* As1 Be2 P3 Si2 (space group C2): r²SCAN bulk modulus 96 GPa
* Ba1 Ca1 Mg1 (space group I4mm): r²SCAN bulk modulus 16 GPa
* Al6 Pd5 (space group Immm): r²SCAN bulk modulus 152 GPa
* La3Zn3Ga2 (space group Cmcm): r²SCAN bulk modulus 54 GPa
* Al1 As1 Ga1 P1 (space group Cc): r²SCAN bulk modulus 81 GPa
* Cd3 Na1 (space group Fm-3m): r²SCAN+rVV10 bulk modulus 42 GPa
* Ge2 Ir3 (space group Cmcm): r²SCAN bulk modulus 249 GPa
* tricalcium tungstate (space group P2_1/c): r²SCAN bulk modulus 131 GPa
* CuMg4O2(AsO4)2 (space group P-1): r²SCAN+U bulk modulus 66 GPa
* Be2 Te3 Zn1 (space group Imm2): r²SCAN bulk modulus 56 GPa
* Mg4 S1 Se2 Te1 (space group P6_3/mmc): r²SCAN+rVV10 bulk modulus 66 GPa
* Cl4 Cs2 F2 Hf1 (space group C2/m): r²SCAN+rVV10 bulk modulus 13 GPa
* Fe3O4 (space group Cmcm): r²SCAN+U bulk modulus 197 GPa [measured: Fe3O4 (magnetite, Fd-3m): bulk modulus = 181.85 GPa (ultrasonic)]
* tetragonal lead tellurite: r²SCAN+rVV10 bulk modulus 44 GPa
* 4H-strontium manganite (space group P6_3/mmc): r²SCAN+U bulk modulus 140 GPa [measured: bulk modulus = 136 GPa (4-layer polytype, powder, compression in nitrogen medium to 40 GPa)]
* Dy2 Ni2 Sn1 (space group P4/mbm): r²SCAN bulk modulus 95 GPa
* orthorhombic lutetium nickelate: r²SCAN bulk modulus 208 GPa
* Cu2 Mg1 Si1 Te4 (space group I-42m): r²SCAN bulk modulus 52 GPa
* Ca2 O3 Zn1 (space group Cmc2_1): r²SCAN bulk modulus 101 GPa
* K2 Mg3 S4 (space group P2/c): r²SCAN bulk modulus 26 GPa
* Ho2 Mg1 (space group I4/mmm): r²SCAN+rVV10 bulk modulus 42 GPa
* SrAl2O4 (space group P21): r²SCAN+rVV10 bulk modulus 88 GPa
* bismuth oxytelluride (space group I4/mmm): r²SCAN+rVV10 bulk modulus 84 GPa
* Br6 Cs2 Hg1 In1 (space group Fm-3m): r²SCAN+rVV10 bulk modulus 28 GPa
* Ag1 As1 O3 (space group R-3): r²SCAN bulk modulus 128 GPa
* Fe4 Zn1 (space group I4/m): r²SCAN bulk modulus 150 GPa
* As1 Li1 Sr1 (space group Pnma): r²SCAN bulk modulus 42 GPa
* HfNi4Pd (space group F-43m): r²SCAN bulk modulus 209 GPa
* F8 K2 Ni3 (space group C2/m): r²SCAN+U bulk modulus 52 GPa
* L12-ordered AgAu3: r²SCAN bulk modulus 140 GPa
* Ag1 Te3 (space group Im-3m): r²SCAN bulk modulus 56 GPa
* As4 Be1 Ge2 Hg1 (space group I-4): r²SCAN bulk modulus 69 GPa